Within r2SCAN meta-GGA, Ca3TaO4 (P2/c) (remark: without LO-TO splitting) is found to have an ω_max(Γ) of 481 1/cm.
Pb₂HfTiO₆ (#8) was studied in PBEsol+U, where its hole effective mass mh* harmonically averaged over directions equals 1.189 m0, its modulus of rigidity (Hill average) equals 44.74 GPa, its Young's modulus E in the Hill approximation equals 118.9 GPa, its Γ-point frequency of the computational cell's topmost phonon branch equals 787.4 1/cm, its energy relative to the composition-weighted average of PbHfO₃ and PbTiO₃ in their Ima2 forms equals 3.600 meV atom⁻¹ and its ν (Hill average) equals 0.329.
Within optB88-vdW, TaPd (P4/nmm) (+3% biaxial strain in the (001) plane) is found to have a min. optical phonon freq. at Γ (imag. as negative) of 116.8 1/cm.
Within TASK, ScRuCo₂C (#123) is found to have a calculated VBM–CBM gap of 0.00 eV.
Experiment gives YSi2 (P6/mmm) a volume of 17.53 Å³/atom (diffraction). Within DFT (PBEsol), YSi₂ (#70) is found to have an average volume per atom of 18.7 Å^3/atom.
SrSbBiO₆ (#149) (ε = +3% along [112̄0], all other strain components zero) was studied in HSE06 hybrid DFT, where its calculated direct band gap equals 3.159 eV.
Within DFT-LDA, Li₂TlBiBr₆ (#148) is found to have an average volume per atom of 30.4 Å^3/atom.
Within PET-OMat-S (machine-learned potential), NbCr₂C₂N (#38) is found to have a modulus of rigidity (Hill average) of 216.1 GPa, a Young's modulus E in the Hill approximation of 531.5 GPa, a ν (Hill average) of 0.230, a longitudinal sound speed in the polycrystalline material of 9.359 km s⁻¹, a transverse sound velocity vt of the polycrystalline aggregate of 5.544 km s⁻¹ and a Debye characteristic temperature from elastic data of 871.0 K.
CdBiS₂I (#12) (same cell size and shape as MgBiS₂I) was studied in HSE06 hybrid DFT, where its min. optical phonon freq. at Γ (imag. as negative) equals 33.51 1/cm.
Within DD-r²SCANH, CuCrO₂ (#63) (under 6 GPa) is found to have a net magnetic moment μ of 0.00 Bohr magnetons per atom.
Ca2RuIrGaSi (Pmm2) was studied in DFT (PBEsol), where its density of states within about 0.4 eV of the Fermi energy equals 0.397 states/eV per atom, its Γ-point frequency of the computational cell's topmost phonon branch equals 385.4 1/cm and its energy relative to the composition-weighted average of Ca₂Ir₂GaSi and Ca₂Ru₂GaSi in their P4mm forms equals -23.45 meV atom⁻¹.
Within MACE-MPA-0 (machine-learned potential), MoZr2TiN4 (Cmmm) (remark: without LO-TO splitting) is found to have an ω_max(Γ) of 539 1/cm.
Within DFT (PBEsol), CdZnSi₂As₄ (#82) (remark: doubtful) is found to have an εs of 15.5.
Within HSE06+D3, PNO2F6 (C2/m) (at 2 GPa) (remark: without LO-TO splitting) is found to have an ω_max(Γ) of 2600 1/cm.
CdB₂SiO₆ (#148) was studied in HSE06 hybrid DFT, where its single-crystal elastic constant C13 equals 95.97 GPa, its single-crystal elastic constant C33 equals 196.8 GPa, its single-crystal elastic constant C44 equals 47.63 GPa, its ν (Hill average) equals 0.293, its longitudinal sound speed in the polycrystalline material equals 7.798 km s⁻¹ and its transverse sound velocity vt of the polycrystalline aggregate equals 4.221 km s⁻¹.
Within WC, MgCd₂ZnTe₄ (#25) is found to have an average volume per atom of 32.2 Å^3/atom.